Simulation summary

[DFT (LDA)] MnFeGe [P63/mmc], +1% biaxial strain in the (0001) plane, other dimensions held: net magnetic moment μ = 0.8 μB per atom
[DFT-PBE] WZ indium phosphide, +6.75% [11-20]/[1-100] shear strain: calculated smallest valence-to-conduction band gap at the same k-point = 0.298 eV [expt.: InP (P63mc): band gap 1.42 eV (nanostructure, 300 K, photoluminescence)]
[DFT-PBE] Co-Pd-Zn compound Co2Pd3Zn8 [I-43m]: formation energy = -0.2 eV per atom
[PET-OMat-S (machine-learned potential)] iridium palladium cobalt germanide (IrPdCo2Ge4) [Pm] (remark: without LO-TO splitting): highest optical phonon frequency at Γ = 274 1/cm
[DFT-r2SCAN] IrRhAl6 [P-6m2]: formation energy = -0.6 eV per atom
[DFT-PBE] ordered Ge0.3Si0.7 [R3m], P = 1.5 GPa: unit cell dimension a = 3.907 Å, lattice parameter c = 47.81 Å, mass per unit volume = 3.267 g/cm^3, average nearest-neighbor distance = 2.376 Å, d_min(Si–first shell) = 2.354 Å, maximum distance from Si to its first-shell neighbors = 2.413 Å
[PW91] molybdenum disulphide (MoS2), 2D sheet, +3% uniaxial strain along the shortest lattice vector: valence band maximum below the vacuum level = 5.9 eV
[PBE0@PBE] ordered In0.75Ga0.25Se [P3m1], uniaxially strained by -2% along [1-100]: calculated band gap Eg = 1.8 eV
[DFT (LDA)] SnGe3O8 [Pmmm]: CBM effective mass = 0.16 mₑ
[DFT (LDA)] tin carbide (SnC) [R-3m]: cell volume per atom = 16 Å3/atom
[DFT-PBEsol] ordered CdSe0.5Te0.5 [R3m]: cell volume per atom = 31 Å3/atom
[SevenNet-l3i5 (machine-learned potential)] Au-Cu-Sn compound AuCuSn2 [P3m1]: cell volume per atom = 21 Å3/atom